crystal, symmetry, case, functional, remark, result, observed
Cs₂SiF₂Br₂Cl₂, No. 69, -, r2SCAN, doubtful, harmonic mean of the directional hole effective masses 1.520 mₑ, -
sodium thallium niobium oxide Na₂TlNbO₄, No. 121, -, PBEsol, without LO-TO splitting, highest Γ-point phonon frequency 779 cm-1, -
Mn2NbS4, C2/m, -, TM, -, D(E) averaged from about 0.2 eV below to about 0.2 eV above E_F 0.632 states/eV per atom; spin polarisation in the vicinity of the Fermi level -20.89 %; largest local magnetic moment (spin contribution) 2.381 Bohr magnetons, -
strontium tungsten tin oxide Sr₄WSnO₈, No. 123, uniaxial strain ∥ [100]: +3%, MACE-MPA-0 (machine-learned potential), -, mean atomic volume 15.3 Å³ per atom, -
C5H5NSe3, P-1, on the lattice of C5H5NTe3, rVV10, -, nearest-neighbor distance averaged over all atoms 1.341 Å; average distance from the Se site to its first coordination shell 1.765 Å, -
C₄H₄N₈, No. 14, -, rVV10, -, mean atomic volume 10.1 Å³ per atom, "volume 10.18 Å³/atom (100 K, diffraction)"
2H-niobium(IV) sulfide, -, uniaxial strain ∥ [11-20]: -2%, rev-vdW-DF2, -, mean atomic volume 18.6 Å³ per atom, -
Hf₃SiC, No. 63, -, r2SCAN, -, D(E) averaged from about 0.2 eV below to about 0.2 eV above E_F 0.471 states/eV per atom, -
Fe₂CoNi₅ intermetallic, No. 47, -, PBEsol, -, magnetization M 1.27 μB per atom, -
hafnium titanium palladium antimonide Hf₂Ti₄PdSb, No. 6, -, AM05, -, D(E) averaged from about 0.2 eV below to about 0.2 eV above E_F 1.011 states/eV per atom, -
L12 Pd₃Fe, -, at 5 gigapascals, PBEsol, -, magnetization M 1.07 μB per atom, Pd3Fe (Pm-3m) at ambient pressure: saturation moment per atom 1.09 μB (experimental moment per formula unit)
Ca₂BO₃F, No. 167, -, AM05, without LO-TO splitting, highest Γ-point phonon frequency 1228 cm-1, -
ZrPb₂O₂Se₂, No. 139, -, r2SCAN, -, mean atomic volume 20.5 Å³ per atom, -
La3AuN3, P4/mmm, +0.75% uniaxial strain along [100], HSE06, -, calculated energy band gap 0.00 eV, -
cubic double perovskite strontium aluminum tantalate, -, "ε_biax = +1.5% in the (110) plane, all other strains zero", vdW-DF3-opt2, -, harmonic mean of the directional hole effective masses 1.169 mₑ, -
magnesium manganese arsenide Mg₆MnAs₂, No. 143, -, r2SCAN+SOC, -, D(E) averaged from about 0.4 eV below to about 0.4 eV above E_F 0.448 states/eV per atom; largest local magnetic moment (spin contribution) 4.035 Bohr magnetons; largest single-atom μ_orb (magnitude) 0.013 Bohr magnetons, -
BaCa₃Rh₆Cu₂ intermetallic, No. 160, lattice fixed to that of BaCa₃Pt₆Cu₂, HSE06, -, D(E) averaged from about 0.4 eV below to about 0.4 eV above E_F 0.634 states/eV per atom, -
rhombohedral lanthanum gallium oxide, No. 167, at 3 gigapascals, HSE06, -, mean atomic volume 11.6 Å³ per atom, LaGaO3 (R-3c) at ambient pressure: volume 11.91 Å³/atom (diffraction)
thorium thallium gold selenide ThTlAuSe₃, No. 63, -, Hartree-Fock, -, median optical transition energy E_med 10.88 eV, -
CoNiAg intermetallic, No. 156, lattice fixed to that of CoNiCu, PBEsol, -, magnetization M 0.67 μB per atom, -
lithium cadmium aluminum selenide LiCd₂AlSe₄, No. 82, -, HSE06, -, compression modulus 45 GPa, -
BaCuPS4, I-4, -, r2SCAN0, -, calculated energy band gap 4.35 eV, -
barium ruthenium germanide BaRu₂Ge₂, No. 70, ε_biax = +3% in the (010) plane, PET-OMAD-S (machine-learned potential), -, mean atomic volume 21.7 Å³ per atom, -
indium aluminum phosphide In₇AlP₈, No. 38, -, PBEsol, doubtful, ε_s 13.6, -
TaCu₆Al₅ intermetallic, No. 65, -, PBEsol, -, mean atomic volume 13.3 Å³ per atom, -
scandium gallium oxide Sc₃GaO, No. 15, -, PBEsol, -, min. optical phonon freq. at Γ (imag. as negative) 77.81 cm-1, -
Ca₂Ir₃Pb intermetallic, No. 166, -, MACE-MPA-0 (machine-learned potential), -, C44 32.27 GPa; ν_VRH 0.359; longitudinal acoustic velocity (polycrystalline average) 3.692 km s⁻¹; shear sound speed (polycrystalline) 1.731 km s⁻¹; Debye characteristic temperature from elastic data 213.6 K, -
Heusler Fe₂TiGe, -, -, M06-SX, -, mean atomic volume 11.7 Å³ per atom, -
Pt4SiGe, Pmn21, -, TASK, -, calculated energy band gap 0.00 eV, -
CdTe, Pnma, -, LDA, -, calculated energy band gap 0.85 eV, "CdTe (phase not stated): band gap 1.44 eV (300 K, direct; zincblende and wurtzite not distinguished)"
C2H6Hg2O6S2, C2/c, at 6 GPa, r2SCAN+D3(BJ), doubtful, harmonic mean of the directional hole effective masses 1.722 mₑ, -
AgNi₃Sn₃ intermetallic, No. 8, -, r2SCAN, -, D(E) averaged from about 0.2 eV below to about 0.2 eV above E_F 0.430 states/eV per atom, -